| Formula | Space group | Case | Theory | Remark | Result | experiment |
|---|---|---|---|---|---|---|
| W | - | - | PBE | - | bulk modulus K 305 GPa | bulk modulus 310 GPa (bcc, 298 K) |
| orthorhombic Ti$_{4}$CN$_{3}$ | Cmmm, No. 65 | - | PBE | - | volume per atom 9.7 Å³/atom | - |
| orthorhombic Pb$_{3}$Si$_{5}$ | Pmm2, No. 25 | uniaxially strained by +0.5% along [100] | r²SCAN | - | cell parameter a 4.079 Å; lattice constant b 4.240 Å; unit-cell parameter c 12.45 Å; density ρ 5.878 g/cm3; mean nearest-neighbour distance 2.506 Å; shortest Si nearest-neighbour distance 2.403 Å | - |
| MgFeO3 | R-3 | +1.5% biaxial strain in the (0001) plane | PBE | - | ε$_{⊥}$ (normal to the (0001) plane) -1.168 % | - |
| TlInSSe | R3m | - | PBE | - | volume per atom 26.9 Å³/atom | - |
| tetragonal InAlCu$_{2}$Te$_{4}$ | I$\bar{4}$, No. 82 | - | PBEsol | - | hole effective mass (harmonic mean over directions) 0.150 m₀ | - |
| Mg4Ir10CoNiB4 | P4/m | -2.4% biaxial strain in the (001) plane | MACE-MPA-0 (machine-learned potential) | - | energy relative to the unstrained structure 16.20 meV/atom; average in-plane normal stress (+ tensile, − compressive) -8.450 GPa | - |
| tetragonal Al$_{2}$CoRu | P4/mmm, No. 123 | P4/mmm ordering, 33% unlike pairs | PBEsol | - | volume per atom 12.3 Å³/atom | - |
| hexagonal HgS | P6$_{3}$mc, No. 186 | - | PBE | - | volume per atom 27.0 Å³/atom | HgS (F-43m): volume 25.05 Å³/atom (diffraction) |
| MgCd7Se3Te5 | Cm | +0.5% uniaxial strain along [010] | PBE | - | cell parameter a 14.88 Å; lattice constant b 9.151 Å; unit-cell parameter c 7.877 Å; density ρ 5.221 g/cm3; mean nearest-neighbour distance 2.748 Å; shortest Mg nearest-neighbour distance 2.666 Å | - |
| monoclinic NiCoGeSi | P2$_{1}$, No. 4 | - | LAK | - | N(E) within ~0.2 eV of E$_{F}$ 0.430 states/eV per atom | - |
| rhombohedral Ga$_{3}$In$_{4}$As$_{7}$ | R3m, No. 160 | R3m ordering, 43% unlike pairs | PBE | - | density ρ 5.211 g/cm3; mean nearest-neighbour distance 2.559 Å; cell parameter a 4.249 Å; unit-cell parameter c 72.94 Å | - |
| cubic IrSb$_{3}$ | Im$\bar{3}$, No. 204 | uniaxially strained by -1.6% along [111] | vdW-DF-cx | doubtful: the gap is so narrow that the bands may be crossed or inverted | theoretical E$_{g}$ 0.14 eV | - |
| trigonal NiFeSbBr | P3m1, No. 156 | - | LDA | - | theoretical E$_{g}$ 0.00 eV | - |
| cubic perovskite VSrO$_{3}$ | - | - | PBEsol | - | N(E) within ~0.2 eV of E$_{F}$ 0.315 states/eV per atom; DOS spin polarization near E$_{F}$ 10.38 % | - |
| monoclinic GaIn$_{2}$ScN$_{4}$ | Cm, No. 8 | under biaxial strain of -0.5% in the (001) plane | PBEsol | - | longest Sc–X distance (X = first-shell neighbor) 2.129 Å; ε$_{⊥}$ (normal to the (001) plane) 0.485 % | - |
| Ti2ZrSnO8 | I-4 | -1.2% uniaxial strain along [001] | rigid-ion Morse (force field) | - | energy relative to the unstrained structure 0.982 meV/atom; uniaxial stress (tension positive) -2.468 GPa | - |
| Fe3In2 | R-3m | - | SCAN | - | N(E) within ~0.2 eV of E$_{F}$ 0.820 states/eV per atom; DOS spin polarization near E$_{F}$ -56.64 %; highest spin moment of any atom 2.586 Bohr magnetons | - |
| cubic Pr | Fm$\bar{3}$m, No. 225 | - | MACE-MPA-0 (machine-learned potential) | - | G$_{H}$ 19.41 GPa; Hill-averaged Young's modulus 48.14 GPa; single-crystal elastic constant C11 47.62 GPa; single-crystal elastic constant C12 22.46 GPa; single-crystal elastic constant C44 25.97 GPa | Pr (4-layer polytype, P63/mmc): shear modulus 14.8 GPa (single crystal, Hill average of measured single-crystal constants); Pr (P63/mmc): Young's modulus 37 GPa (polycrystal, 298 K) |
| monoclinic VTiO$_{4}$ | P2$_{1}$/c, No. 14 | -1.5% equibiaxial strain in (001), other strain components zero | r²SCAN | - | net magnetization 0.17 μB/atom | - |
| monoclinic CdSnO$_{2}$ | Cm, No. 8 | - | SevenNet-l3i5 (machine-learned potential) | doubtful: it includes the strain energy of another functional's geometry | formation energy from the elements -1.02 eV/atom | - |
| GaB5P3As3 | P3m1 | - | AM05 | - | N(E) within ~0.4 eV of E$_{F}$ 0.136 states/eV per atom | - |
| wurtzite MgS | - | - | r2SCAN+D3(BJ)-ATM | - | lowest zone-centre optic mode frequency (negative when imaginary) 91.54 cm-1; one-third of the trace of the high-frequency dielectric tensor 3.762; static refractive index n(0) averaged over directions 1.940; extraordinary minus ordinary refractive index 0.023 | MgS (Fm-3m): refractive index 2.268 (at 589 nm, 298 K); MgS (rock-salt, Fm-3m): electronic permittivity 5.11 |
| Nb | - | - | PBE | - | volume per atom 18.1 Å³/atom | volume 18.56 Å³/atom (diffraction) |